Computed values

Q: What does r2SCAN+D3(BJ) give for Te₂O₃F₂ (P-1) (+3.6% [100] uniaxial strain)?
A: The theoretical band gap Eg is 3.87 eV.

Task: estimate the DFT (r2SCAN) result for Nb₄Pt₃Rh (Pmmm).
Answer: average DOS within approximately ±0.2 eV of the Fermi level 0.612 states/eV per atom

Q: What does LAK give for Rh₃Ni₄ (C2/m)?
A: The average DOS within approximately ±0.2 eV of the Fermi level is 1.630 states/eV per atom.

Q: What does mBEEF give for TiNi₄Cu₅ (P4/mmm) (remark: doubtful: a missing or small moment may come from starting with too little spin, or none)?
A: The average DOS within approximately ±0.2 eV of the Fermi level is 1.125 states/eV per atom.

Task: estimate the GAM result for Au4AgGa (Cmmm).
Answer: theoretical band gap Eg 0.00 eV

Q: What does SCAN+rVV10 give for MnAu₃ (Pm-3m) (remark: not the ground state)?
A: The ΔHf is -0.22 eV per atom.

Task: estimate the DFT (PBEsol) result for NiGeO₃ (R32) (R32 ordering, 88% unlike pairs) (remark: not the ground state).
Answer: volume per atom 9.4 Å³/atom

Q: What does DFT (PBEsol) give for Fe₂Pd₃Pt₂Ni (Amm2) (-4.5% [010] uniaxial strain)?
A: The magnetization M is 0.95 μ_B/atom.

Q: What does DFT (PBEsol) give for La₂MnO₄ (I4/mmm)?
A: The reflectivity at 589 nm is 13.61 %, the n at 589 nm is 1.930, the k at 589 nm is 0.593, the n at 193 nm is 2.363 and the k at 193 nm is 1.362.

Task: estimate the DFT (LDA) result for Ti₅Co₄Al (P4/mmm).
Answer: electron spin polarization in an energy window around EF -5.19 %

Q: What does SCAN+rVV10 give for La₂LuAlO₆ (I4/m)?
A: The strong optical absorption onset E_onset at 10 μm⁻¹ is 4.915 eV, the reflectivity at 589 nm is 13.87 %, the n at 589 nm is 2.187, the k at 589 nm is 0.000, the n at 193 nm is 2.683 and the k at 193 nm is 0.633.

Task: estimate the TASK result for WZ GaAs ((11-20) plane strained biaxially by +3%, remaining dimensions unchanged).
Answer: hole eff. mass (directional harmonic avg.) 0.135 mₑ
As measured, unstrained GaAs (F-43m) has a hole mass of 0.51 m_e (density-of-states).

Task: estimate the rev-vdW-DF2 result for Y₂C₃ (I-43d) (+2.4% [001] uniaxial strain).
Answer: average DOS within approximately ±0.4 eV of the Fermi level 0.361 states/eV per atom

Task: estimate the MACE-MPA-0 (machine-learned potential) result for Ba₂MnSeO₆ (P4/mmm) (remark: not the ground state).
Answer: K0 106 GPa

Task: estimate the MACE-MPA-0 (machine-learned potential) result for CrRh₂Pb (I4/mmm).
Answer: arithmetic mean of the Voigt and Reuss shear moduli 45.51 GPa, Hill-averaged Young's modulus 123.5 GPa, highest zone-center phonon frequency of the computed cell 186.2 cm^-1, ν (Hill average) 0.357, polycrystalline longitudinal elastic wave velocity vl 4.176 km s⁻¹ and polycrystalline transverse sound velocity 1.969 km s⁻¹

Task: estimate the DFT (PBEsol) result for CdAl₄P₄Se (R3m).
Answer: average electron effective mass 0.35 mₑ

Q: What does r2SCAN-L give for AgCu₂GaS₄ (Pmn2₁) (-2% [001] uniaxial strain)?
A: The average DOS within approximately ±0.4 eV of the Fermi level is 0.704 states/eV per atom.

Task: estimate the DFT (r2SCAN) result for TaW4Cr4 (I4/mmm) (-1% biaxial strain in the (001) plane).
Answer: volume per atom 14.0 Å³/atom

Q: What does r2SCAN+D3(BJ) give for HfTiVTe6 (P3m1) (+1.6% biaxial strain in the (0001) plane, other dimensions held) (remark: doubtful: the cells may be in different spin or electronic states, so their differences needn't come from the stated change)?
A: The magnetization M is 0.14 μ_B/atom.

Task: estimate the r2SCAN+D3(BJ) result for ordered TiS₀.₅Se₁.₅ (P-1).
Answer: volume per atom 21.8 Å³/atom

Task: estimate the MS-B86bl result for CoNi₂Zn (P4/mmm).
Answer: theoretical band gap Eg 0.00 eV

Task: estimate the DFT (r2SCAN) result for GaB₄P₅ (R3m) ((0001) in-plane biaxial strain of -1.5%).
Answer: average DOS within approximately ±0.2 eV of the Fermi level 0.091 states/eV per atom, strain energy 6.292 meV/atom and mean in-plane normal stress in the tension-positive convention -4.740 GPa

Task: estimate the r2SCAN+rVV10 result for Ta2WVTe8 (P3m1) (+0.8% biaxial strain in the (0001) plane).
Answer: length of lattice vector a 3.666 Å, cell length c 28.02 Å, ρ 8.238 g/cm^3, average nearest-neighbour interatomic distance 2.765 Å, min. V–1NN distance 2.724 Å and d_max from V to its first coordination shell 2.726 Å

Q: What does rVV10 give for OsF2I2 (Cmmm)?
A: The magnetization M is 0.00 μ_B/atom.

Q: What does rVV10 give for C₃₄H₂₀F₄O₂ (P-1) (3 GPa)?
A: The wavenumber of the lowest-lying optical phonon at the Brillouin zone centre (negative if imaginary) is 67.31 cm^-1.

Task: estimate the rev-vdW-DF2 result for 4H-GaSe (-2.4% [1-100] uniaxial strain).
Answer: volume per atom 24.6 Å³/atom
In experiments on unstrained GaSe (P63mc), the volume is 24.41 Å³/atom (diffraction).

Q: What does EAM (force field) give for Pt₂NiCu₉ (Cmmm)?
A: The volume per atom is 11.7 Å³/atom.

Task: estimate the DFT (LDA) result for TaW₂SnS₈ (P3m1) (+1% [11-20] uniaxial strain).
Answer: theoretical band gap Eg 0.00 eV

Q: What does MACE-MPA-0+D3(BJ) (machine-learned potential) give for BiCl₅ (P6₃/mmc)?
A: The ΔHf is -0.73 eV per atom.

Q: What does DFT (PBEsol) give for CaMnO₂ (P4/mmm) (remark: not the ground state)?
A: The ΔHf is -2.26 eV per atom.

Q: What does DFT (PBEsol) give for MnRuZnGa (F-43m) (up-up-down-down spin configuration)?
A: The average nearest-neighbour interatomic distance is 2.575 Å.

Q: What does SevenNet-l3i5 (machine-learned potential) give for Na₃In₃Ga₂N₆ (P-6)?
A: The wavenumber of the lowest-lying optical phonon at the Brillouin zone centre (negative if imaginary) is 63.90 cm^-1.